Q: What does PBEsol give for triclinic Ag1 Au1 Ga2 Te4 (P1, triclinic)?
A: The volume is 27.8 A^3/atom.

Task: estimate the PET-MAD-S 1.6 (machine-learned potential) result for Cu2ZnPbSe4 (I-42m).
Answer: volume 24.0 A^3/atom

Task: estimate the AM05 result for rhombohedral B2 Ge1 Mg1 O6 (R-3, rhombohedral).
Answer: volume 8.9 A^3/atom

Q: What does PET-OMat-S (machine-learned potential) give for C15 NbCr2 (Fd-3m, cubic) (uniaxially strained by +1.2% along [110])?
A: The volume is 14.0 A^3/atom.
Experimentally, unstrained NbCr2 (Fd-3m) has a volume of 14.13 Å³/atom (diffraction).